1. Fe2AlV (Cmmm): MACE-MPA-0 (machine-learned potential) atomic volume 11.7 Å3/atom
2. monoclinic InGaBSb₃ (Cc): PET-MAD-S 1.6 (machine-learned potential) atomic volume 26.3 Å3/atom
3. tetragonal SrPtSi₃ (I4mm): mBEEF atomic volume 18.2 Å3/atom
4. orthorhombic Cu₂CdSnS₂Te₂ (Fmm2): DFT-LDA atomic volume 24.3 Å3/atom
5. BaHfBi2 (R-3m), +1% biaxial strain in the (0001) plane: r2SCAN meta-GGA atomic volume 34.6 Å3/atom
6. tetragonal HfNi₂B₂ (I4/mmm): GGA-PBEsol atomic volume 10.0 Å3/atom
7. AgGeSiAs2P (P1): SevenNet-0 (machine-learned potential) (remark: doubtful: it relaxed to a cell whose proportions differ from the given one's by over 8%) atomic volume 22.6 Å3/atom
8. Bi2O2Te (I4/mmm): GGA-PBEsol atomic volume 19.9 Å3/atom
9. Rb2CaF4 (I4/mmm): r2SCAN meta-GGA atomic volume 19.6 Å3/atom
10. rhombohedral ordered In₀.₈Ga₀.₂Sb (R3m): r2SCAN meta-GGA atomic volume 34.0 Å3/atom
11. MgLaZnIn2 (I4mm): r2SCAN meta-GGA atomic volume 24.3 Å3/atom
12. SrBaNBr (R-3m): GGA-PBEsol atomic volume 25.9 Å3/atom
13. triclinic Pb₃Zn₃Te₄Se₂ (P1): r²SCAN+rVV10 atomic volume 32.4 Å3/atom
14. tetragonal La₆InAgZn₄ (I4/mmm), uniaxial strain ε = -2.4% along [001]: GGA-PBEsol atomic volume 25.9 Å3/atom
15. tetragonal La₂ScZn (P4mm): HSE06 hybrid DFT (remark: doubtful: it relaxed to a cell whose proportions differ from the given one's by over 8%) atomic volume 29.0 Å3/atom
16. Al4PN3 (Pm-3m): DFT-LDA atomic volume 10.1 Å3/atom
17. Cu (Fm-3m), +1% biaxial strain in the (110) plane: GFN1-xTB (tight binding) atomic volume 14.1 Å3/atom [lab value: unstrained Cu (Fm-3m): volume = 11.81 Å³/atom (diffraction)]
18. cubic CaMg₃Te₄ (Pm-3m): vdW-DF3-opt2 atomic volume 27.8 Å3/atom
19. rhombohedral ordered Cd₀.₇₅Mg₀.₂₅Se (R3m): HSE12s atomic volume 28.2 Å3/atom
20. cubic Hf₃SiC (Pm-3m): SevenNet-l3i5 (machine-learned potential) atomic volume 16.9 Å3/atom
21. Cd3BiClI2 (Pm): LDA+SOC atomic volume 34.8 Å3/atom
22. monoclinic KSePS (Cc): GGA-PBEsol atomic volume 28.1 Å3/atom
23. Pd5Pb (R32): HSE06 hybrid DFT atomic volume 16.1 Å3/atom
24. tetragonal Au₂ZrAl (P4/mmm): SevenNet-l3i5 (machine-learned potential) atomic volume 18.1 Å3/atom
25. trigonal ScNi₂P₂ (P-3m1): DFT-LDA atomic volume 13.7 Å3/atom
26. KNa2PO3S (Cm), -1% biaxial strain in the (001) plane: r2SCAN meta-GGA atomic volume 16.2 Å3/atom
27. cubic V₃Fe (Pm-3n), ε_biax = -1.5% in the (001) plane: r2SCAN meta-GGA atomic volume 12.0 Å3/atom
28. Si3C2Ge (I-4m2), -1.5% biaxial strain in the (100) plane: GGA-PBEsol atomic volume 12.9 Å3/atom
29. Na2MgH4 (I4/mmm): WC atomic volume 12.2 Å3/atom
30. tetragonal MoNi₂Ru (P4/mmm): BEEF-vdW atomic volume 13.0 Å3/atom
31. BaZnO2 (Cmcm), +3% biaxial strain in the (010) plane: rigid-ion Morse (force field) atomic volume 15.9 Å3/atom [lab value: unstrained BaZnO2 (P3121): volume = 16.84 Å³/atom (diffraction)]
32. β-Al2TiO5 (Cmcm): r²SCAN+D3(BJ) atomic volume 10.1 Å3/atom